Calculations on NiB [Cmcm] with r2SCAN yield an average DOS within approximately ±0.2 eV of the Fermi level of 0.268 states/eV per atom, a Fermi velocity averaged over the Fermi surface of 4.806 10⁵ m/s, a ħω_p (directional average) of 5.078 eV and a ⟨ρλ⟩ (orientational average) of 10.93 10⁻¹⁶ Ω m².
With LDA, we obtain for antifluorite Li2Se [Fm-3m] (+1.5% biaxial strain in the (001) plane) a hole effective mass m_h* harmonically averaged over directions of 0.535 m₀, a strain energy E_s of 1.701 meV per atom and an average in-plane stress (σ_xx + σ_yy)/2 (tensile > 0) of 1.187 GPa.
Calculations on AlB2-type MgB2 [P6/mmm] (-1.6% biaxial strain in the (11-20) plane) with PBE yield an average DOS within approximately ±0.2 eV of the Fermi level of 0.232 states/eV per atom, a Fermi velocity averaged over the Fermi surface of 8.425 10⁵ m/s, a ħω_p (directional average) of 7.191 eV, a ⟨ρλ⟩ (orientational average) of 8.771 10⁻¹⁶ Ω m², a strain energy E_s of 5.997 meV per atom and an average in-plane stress (σ_xx + σ_yy)/2 (tensile > 0) of -6.441 GPa. Measurements on MgB2 (P6/mmm) find a plasma energy of 6.3 eV (roughly, along c, from the spectral weight below 1.7 eV, at room temperature, by ellipsometry and reflectivity, on a single crystal).
Calculations on rock-salt lanthanum monosulfide with PET-OMat-S (machine-learned potential) (remark: without LO-TO splitting) yield an ω_max(Γ) of 251 cm^-1.